AlCo2Fe (Fm-3m); r2SCAN meta-GGA; formation energy from the elements -0.40 eV/atom; vs experiment: AlCo2Fe (alloy, Pm-3m): formation enthalpy -90 kJ/mol (298 K, high-temperature direct synthesis calorimetry)
Mo2O6Sc (P21/c); HSE06 hybrid DFT; volume per atom 11.3 A^3/atom
HfMnGe (Pnma); r2SCAN meta-GGA; formation energy from the elements -0.62 eV/atom
copper metavanadate (P-1), (010) slab; r2SCAN+U (remark: perhaps lowered by a distortion); γ_surf 0.59 J m-2
Cd4Te5Zn (I-4), (211) slab; r2SCAN meta-GGA; γ_surf 0.39 J m-2
B3Ni4 (C2/c), C(i) center; r2SCAN meta-GGA; E_bind (single C interstitial) -2.61 eV; relaxation volume Ω_rel of an interstitial carbon atom 5.7 Å^3; net cell magnetic moment change ΔM for one added C atom 0.00 μB
Mo2Ir2PtB5 (Imm2); r2SCAN meta-GGA; modulus of rigidity 156 GPa; E-modulus 398 GPa
BeCsDyTe3 (Cmcm), (130) slab; r2SCAN meta-GGA; γ_surf 0.23 J m-2
InO6SbZn2 (R3), (01-15) slab; r2SCAN meta-GGA; γ_surf 1.49 J m-2
AuCd8Sb32Sn16Zn7 (P-4); r2SCAN+rVV10; magnetic moment 0.00 μ_B/atom
Y2ZrPd3Al3 (Amm2), (140) surface; r2SCAN+rVV10; γ_surf 1.70 J m-2
Hf3P2 (Pnma); r2SCAN meta-GGA; modulus of rigidity 86 GPa; E-modulus 219 GPa
BaCaSn (Pnma); r2SCAN meta-GGA; ρ_calc 4.30 g/cm3; decomposition energy ΔEd (compound minus competing phases) -58 meV atom⁻¹; cohesive energy 3.27 eV/atom
F5GaMn (C2/c); r2SCAN meta-GGA; modulus of rigidity 36 GPa; E-modulus 94 GPa
Ta3W4 (I4/mmm); RPBE (remark: +0.29 eV on another face); DFT-RPBE ΔΔE_ads(N − O) -0.592 eV
ZnAl2Te4 (I-4), neutral Al vacancy, Al-rich; r2SCAN+rVV10; formation energy 2.81 eV
B3Ni7 (P63mc), (10-10) slab, spin polarisation off; r2SCAN meta-GGA; γ_surf 2.40 J m-2
InSb7(PO4)8 (Cm); rev-vdW-DF2; formation energy from the elements -1.96 eV/atom
Ca7F48MgNb8 (P-1); HSE06 hybrid DFT; calculated bandgap 2.28 eV
Ga5Sr (P6/mmm), (21-31) slab; r2SCAN+rVV10; γ_surf 0.68 J m-2
Ca3O4Zn (P4/mmm); r2SCAN+rVV10; volume per atom 12.7 A^3/atom
Cd3S4TeZn2 (Imm2); HSE06 hybrid DFT; calculated smallest valence-to-conduction band separation at the same k-point 1.31 eV; calculated band gap with SOC 1.29 eV
Aurivillius-phase strontium bismuth tantalate (Cmc21); derived from HSE06, and from the study of self-trapping (r2SCAN, with the carrier's self-interaction removed), with any spin-orbit correction; calculated conduction band minimum relative to the small hole polaron level, with any spin-orbit correction to Eg 1.97 eV
Bi4S3Te3 (R3m), Pb(Bi) center; a hydrogen-like model (on r2SCAN+rVV10's band mass) (remark: a hydrogen-like estimate); defect acceptor ionization energy EA − EV calculated with HSE06 0.01 eV; HSE06 depth of the defect's deepest level from the nearer band edge 0.01 eV